Computed values

formula  space group  system  method  result  expt.
Ni2La3SrN4  Amm2  -  DFT-PBEsol  net spin moment 0.00 μB/atom  -
Ti2PN  R-3m  -  r²SCAN+rVV10  formation energy -1.50 eV/atom  -
Co8Mn3Si5  Pm-3m  -  DFT-r2SCAN  bulk modulus 238 GPa  -
Al2AgCr  P4mm  -  DFT-r2SCAN  largest atom-resolved magnetic moment 3.17 μB; magnetization 0.00 T; abs((N_↑ − N_↓)/(N_↑ + N_↓)) at EF 2 %; energy of the lowest non-ferromagnetic order relative to the ferromagnetic state -186 meV per magnetic atom  -
Sn2In2S5  P-3m1  -  r²SCAN+rVV10  V/N 24.6 Å³/atom  -
VOF  P4_12_12  -  r²SCAN+U  V/N 11.0 Å³/atom  -
delafossite CuScO2  R-3m  -  r²SCAN+U+rVV10  V/N 12.6 Å³/atom  volume = 12.75 Å³/atom (diffraction)
Al2RuGe  Pna2_1  no spin  DFT-r2SCAN  formation energy -0.36 eV/atom  -
LaMnF6  C2/c  -  r²SCAN+U  formation energy -3.58 eV/atom  -
MoK3N3  Cmcm  -  SCAN  net spin moment 0.00 μB/atom  -
Au2Pd2Mn  C2/m  -  DFT-r2SCAN  crystal density 13.78 g/cm³; E_compound − E_competing phases 29 meV/atom; cohesive energy (E_coh) 3.97 eV/atom; Fermi-level density of states 0.35 per eV per atom  -
BaIn2BiSb  R-3m  -  r²SCAN+rVV10  crystal density 6.38 g/cm³; cohesive energy (E_coh) 3.16 eV/atom; Fermi-level density of states 0.00 per eV per atom  -
WSrBS5  P2_1/c  -  DFT-r2SCAN  crystal density 3.76 g/cm³; E_compound − E_competing phases 79 meV/atom; cohesive energy (E_coh) 4.90 eV/atom  -
FeO  P4_2/mmc  -  r²SCAN+U  largest atom-resolved magnetic moment 3.46 μB; magnetization 0.00 T; energy of the lowest non-ferromagnetic order relative to the ferromagnetic state -122 meV per magnetic atom  FeO (Fm-3m): ordered moment = 4.03 μB (for Fe, for the composition Fe₀.₉₉O, at 8 K, by neutron diffraction, on a powder)
Cu5O4F  P2/c  -  DFT-r2SCAN  crystal density 5.98 g/cm³; E_compound − E_competing phases 24 meV/atom; cohesive energy (E_coh) 4.04 eV/atom; Fermi-level density of states 0.05 per eV per atom  -
NbGaCoS4  P2/m  -  r²SCAN+rVV10  formation energy -0.90 eV/atom  -
Hf2MnCaSe6  C2/m  -  DFT-r2SCAN  net spin moment 0.00 μB/atom  -
PtNiS2  P4_2/m  -  r²SCAN+rVV10  formation energy -0.43 eV/atom  -
Ir2SiO7  P222_1  -  r²SCAN+rVV10  net spin moment 0.00 μB/atom  -
BaK7Cs3Sb4  R3m  (02-21)-oriented surface  DFT-r2SCAN  surface energy σ 0.25 J m-2  -
V2RuO5  P2_1/c  -  DFT-HSE06  formation energy -2.14 eV/atom  -
CaSn3Te4  Pm-3m  -  r²SCAN+rVV10  crystal density 5.89 g/cm³; E_compound − E_competing phases 7 meV/atom; cohesive energy (E_coh) 3.52 eV/atom  -
Ni3Pd6Te  C2/m  -  DFT-r2SCAN  V/N 14.4 Å³/atom  -
Be3P2  Ia-3  -  DFT-r2SCAN  V/N 13.2 Å³/atom  -